Computed values

Within OFR2, HfTiNbN3 (I4mm) (at 3 GPa) is found to have a V/N of 10.5 Å³ per atom.

Within r²SCAN, Al2PAs (Pmc21) is found to have a V/N of 21.7 Å³ per atom.

Within PET-OMAD-S (machine-learned potential), HfZr4Au (P4/mmm) is found to have a V/N of 21.2 Å³ per atom.

Within PET-OMat-S+D3(BJ) (machine-learned potential), Ga4AlPAs4 (R3m) (-0.75% biaxial strain in the (0001) plane) is found to have a V/N of 22.1 Å³ per atom.

α-tungsten diphosphide (+1.5% biaxial strain in the (100) plane) was studied in PBEsol, where its V/N equals 14.7 Å³ per atom. Experiment gives unstrained WP2 (C2/m) a volume of 14.60 Å³/atom (diffraction).

Within r²SCAN, SnGe3Si6 (I-4m2) is found to have a V/N of 22.2 Å³ per atom.

Within MACE-MPA-0 (machine-learned potential), SnSi4O9 (C2) is found to have a V/N of 11.5 Å³ per atom.

copper aluminum ditelluride (Pm) (at 2 GPa) was studied in rev-vdW-DF2+U (remark: doubtful), where its V/N equals 24.7 Å³ per atom.

MgLiCuZn (F-43m) was studied in WC, where its V/N equals 14.4 Å³ per atom.

LaMnNbO6 (P312) was studied in r²SCAN, where its V/N equals 13.1 Å³ per atom.

Within r²SCAN, ZnGa2SeS3 (Cm) is found to have a V/N of 21.6 Å³ per atom.

Within PBEsol, Sr2InO4 (I4/mmm) is found to have a V/N of 15.2 Å³ per atom.

Within LDA, Mg3SSeTe (Cm) is found to have a V/N of 26.8 Å³ per atom.

Within SCAN+rVV10, SiGeO4 (I-4) is found to have a V/N of 14.8 Å³ per atom.

Within PBEsol, PdTl2F6 (Fm-3m) (-1.5% uniaxial strain along [110]) is found to have a V/N of 17.2 Å³ per atom.

Within N12, magnesium cyanamide (Pnma) is found to have a V/N of 10.3 Å³ per atom.